- β-gallium sesquiselenide (No. 9): AM05 theoretical bandgap 1.14 eV [experimental value: band gap = 1.98 eV (β, 300 K, electrical)]
- tetragonal Ti10SrBa9O30 (No. 75): B3LYP (remark: of the electrons alone, at long wavelengths) index of refraction 2.17, birefringence Δn 0.152
- orthorhombic PdAg2O2 (No. 71): DFT (PBE) V/N 14.3 A^3/atom [experimental value: volume = 13.56 Å³/atom (diffraction)]
- rhombohedral Ba3Cr2O8 (barium chromate(V)) (No. 166): PBE0 theoretical minimum direct band gap 2.97 eV
- cubic Al20V2La (No. 227): r2SCAN+D4 longitudinal sound velocity 7.47 km s⁻¹, shear wave velocity 4.45 km s⁻¹, Debye temperature (ΘD) 578 K [experimental value: Debye temperature = 510 K (calorimetric, approximate value, specific heat)]
- monoclinic Cu3Ba2NaS5 (No. 12): r2SCAN+D3 V/N 20.9 A^3/atom [experimental value: volume = 21.35 Å³/atom (293 K, diffraction)]
- delafossite LaCuO2 (R-3m): vdW-DF2 formation energy -2.69 eV per atom
- 1T-zirconium disulphide: MACE-MPA-0 (a learned potential that was trained on PBE), at its own relaxed structure and not DFT's V/N 24.5 A^3/atom